Calculated properties

crystal & symmetry & system & theory & cell volume per atom [Å3/atom] & lab value \\
\hline
ordered In0.25Al0.75Sb & Pmm2, No. 25 & -0.8% [100] uniaxial strain & DFT-LDA & 29.8 & - \\
ordered GeS0.25Se0.25Te0.5 & R3m, No. 160 & - & r²SCAN & 28.3 & - \\
CaZrGeO5 & C2/c, No. 15 & biaxial ε∥ = +1.6%, (001) plane & rigid-ion Morse (force field) & 13.9 & - \\
Ta3W5 & Im-3m & - & PET-MAD-S 1.6 (machine-learned potential) & 16.6 & - \\
ordered Ge0.75Sn0.25C & Pm, No. 6 & - & r²SCAN & 14.2 & - \\
Ga2AlBP4 & I-42m, No. 121 & - & PET-OMAD-S (machine-learned potential) & 17.7 & - \\
In4As2NP & Cm, No. 8 & at 2 gigapascals & PET-MAD-S 1.6 (machine-learned potential) & 23.4 & - \\
CaLaAuCu & P3m1, No. 156 & - & DFT-LDA & 24.9 & - \\
KS & P6_3/mmc, No. 194 & - & r²SCAN+D3(BJ) & 29.0 & - \\
LiNbCu4 & F-43m, No. 216 & - & vdW-DF-cx & 13.1 & - \\
KCd2InSe2S2 & Fmm2, No. 42 & - & r²SCAN & 28.8 & - \\
Li2O & Pnma, No. 62 & -0.5% [010] uniaxial strain & r²SCAN+D4 & 7.5 & unstrained Li2O (Fm-3m): volume = 8.18 Å³/atom (diffraction) \\
rutile-type IrO2 & - & +1.5% [001] uniaxial strain & r²SCAN & 10.7 & unstrained IrO2 (P42/mnm): volume = 10.68 Å³/atom (diffraction) \\
LuTaP2 & P6_3/mmc, No. 194 & - & GGA-PBEsol & 17.5 & - \\
YAg4Al & F-43m & - & GGA-PBEsol & 18.9 & - \\
CrIr3 & Pm-3m & +1.5% biaxial strain in the (110) plane & GGA-PBEsol & 13.8 & - \\